Calculated properties

| formula | space group | system | expt. | functional | remark | net moment [μB per atom] |
|---|---|---|---|---|---|---|
| hexagonal Ba3Ir2NiO9 | P63/mmc, no. 194 | - | - | PBE+U | - | 0.0 |
| VMoSe3S | P3m1 | at 2 GPa | - | PBE+D3(BJ) | - | 0.1 |
| orthorhombic Li12Mn4SO11 | Amm2, no. 38 | - | - | PBEsol | not the ground state | 0.6 |
| cubic Mn3SnC | Pm-3m, no. 221 | +2.4% equibiaxial strain in (111) | unstrained Mn3SnC (cubic antiperovskite, Pm-3m): saturation moment per atom = 0.234 μB (powder, 5 K, SQUID magnetization) | PBEsol | - | 0.6 |
| cubic NaMnH3 | Pm-3m, no. 221 | - | - | r2SCAN | not the ground state | 0.0 |
| rhombohedral AgCo7O8 | R-3m, no. 166 | - | - | AM05 | - | 0.0 |
| L12 Ni3Pt | - | - | saturation moment per atom = 0.38 μB (Cu3Au type (L1_2), ordered, annealed, ordered; extrapolated to 0 K) | PBE | - | 0.6 |
| Cu2As2O7 | C2 | -1% biaxial strain in the (100) plane | - | PBE | not the ground state | 0.2 |
| LiCrAsO4 | Pnma | - | - | r2SCAN | - | 0.0 |
| orthorhombic FePtNi2 | Cmmm, no. 65 | - | - | WC | - | 1.1 |
| In6Mn2PtO8 | Fm-3m | - | - | PBE+U | - | 0.0 |
| hexagonal NiFe | P-6m2, no. 187 | [1-100], [0001] shear strain component = +1.5% | unstrained Fe0.5Ni0.5 (alloy, Fm-3m): saturation moment per atom = 1.69 μB (experimental value quoted from Swartzendruber et al.) | PBEsol | - | 1.5 |